Computed values

crystal; space group; system; method; volume [A^3/atom]; measured
Ag2Ga2S3Te; C2; +1.5% biaxial strain in the (001) plane; DFT-r2SCAN; 23.9; -
Ca2AsCl; P4/mmm; -; DFT-r2SCAN; 25.7; -
cubic MnZrF6; Fm-3m; -; DFT-HSE06; 17.6; -
Zn₃HgSeTeS₂; Pmm2; -; DFT-HSE06; 24.2; -
Fe₄LaCa₃C₄; I4mm; -; DFT-PBEsol; 15.9; -
MgCd2Zn2Se5; Imm2; -; PET-OMat-S (machine-learned potential); 26.7; -
AgZn2InSe4; I-42m; -3% biaxial strain in the (001) plane; PET-OMat-S+D3(BJ) (machine-learned potential); 24.6; -
half-Heusler PdTiGe; -; (110) biaxial strain, ε = +1.5%; PET-OMat-S (machine-learned potential); 17.9; unstrained PdTiGe (P-62m): volume 15.52 Å³/atom (293 K, diffraction)
CsBrCl₂; P6₃/mmc; -; rSCAN; 50.9; -
NaAu3TiTe4; P-43m; -; DFT-PBEsol; 29.5; -
NbAs; I41md; +2.4% biaxial strain in the (100) plane; DFT-r2SCAN; 18.1; unstrained NbAs (I41md): volume 17.39 Å³/atom (diffraction)
LaAl3; Pm-3m; -; optB86b-vdW; 21.9; -